First-principles data

| Crystal | Symmetry | System | Functional | Volume [Å^3/atom] | lab value |
|---|---|---|---|---|---|
| TaGa4 | Im-3m | - | r2SCAN meta-GGA | 21.7 | - |
| tetragonal ordered Na₀.₆Li₁.₄S | I4mm | - | r2SCAN+rVV10 | 16.4 | - |
| β-C₃N₄ | - | - | r2SCAN meta-GGA | 6.1 | - |
| TlMoCl4 | C2/m | - | HSE06 hybrid DFT | 29.1 | - |
| rhombohedral Mn₃WO₆ | R3̄ | - | r2SCAN+U | 12.0 | volume = 11.96 Å³/atom (diffraction) |
| rhombohedral NaBiF₆ | R3̄ | - | r2SCAN meta-GGA | 15.7 | volume = 16.36 Å³/atom (diffraction) |
| cubic HfMo₂ | Fd3̄m | - | DFT (PBE) | 18.1 | volume = 18.13 Å³/atom (diffraction) |
| monoclinic Sn₃O₄ | P2₁/c | - | r2SCAN+rVV10 | 16.0 | - |
| trigonal CO₂ | P3̄m1 | - | r2SCAN+D4 | 21.0 | CO2 (Pa-3): volume = 14.82 Å³/atom (150 K, diffraction) |
| cubic Rb₂MnF₆ | Fm3̄m | - | r2SCAN+U+rVV10 | 16.2 | volume = 16.64 Å³/atom (diffraction) |
| monoclinic RaCuMn₂O₆ | Cm | - | r2SCAN meta-GGA | 13.9 | - |
| trigonal SrGaGeH | P3m1 | - | r2SCAN meta-GGA | 19.2 | - |
| monoclinic Te₃Cl₂ | P2₁/c | - | r2SCAN+D4 | 34.4 | volume = 30.26 Å³/atom (diffraction) |
| PbCl2-type EuCl₂ | - | - | r2SCAN+rVV10 | 24.5 | - |
| tetragonal Li₄SiO₄ | I4₁/amd | - | HSE06 hybrid DFT | 9.6 | - |
| monoclinic Sn₅O₆ | P2₁/c | - | r2SCAN+rVV10 | 17.2 | - |
| BiSbTeSe2 | R-3m | - | r2SCAN+D4 | 30.3 | - |
| hexagonal Ni₂O(CN₂) | P6̄m2 | - | r2SCAN+rVV10 | 9.3 | - |
| LiMnBO3 | P-6 | - | DFT (PBE) | 10.2 | volume = 10.11 Å³/atom (diffraction) |
| orthorhombic CsNp₂Se₆ | Immm | - | r2SCAN meta-GGA | 31.0 | - |
| orthorhombic Ta₃OsB₃ | Cmcm | no spin | r2SCAN meta-GGA | 11.8 | - |
| orthorhombic VNiP | Pnma | - | r2SCAN meta-GGA | 11.5 | - |
| triclinic VBr₃ | P1̄ | - | HSE06 hybrid DFT | 32.5 | - |
| orthorhombic Ba₄Fe₄O₁₁ | Cmmm | - | r2SCAN+U | 13.3 | - |